First-principles data

At the r2SCAN meta-GGA level, tetragonal LiIn5S4Se4 (P-42m) (uniaxially strained by -2% along [110]) (remark: doubtful) shows an orientationally averaged effective hole mass (harmonic average) of 0.521 m₀.

As measured, Cd0.5Hg0.5O (C2/m) has a volume of 15.04 Å³/atom (diffraction). At the DFT-LDA level, tetragonal ordered Cd0.5Hg0.5O (P4/nmm) shows a V/N of 13.3 Å³ per atom.

At the r2SCAN meta-GGA level, cubic YNiSb (F-43m) shows a bulk modulus of 98 GPa.

According to DFT (PBEsol), In2Al4As3Bi3 (P3m1) has a lowest zone-center optical phonon frequency (negative if imaginary) of 19.06 cm-1.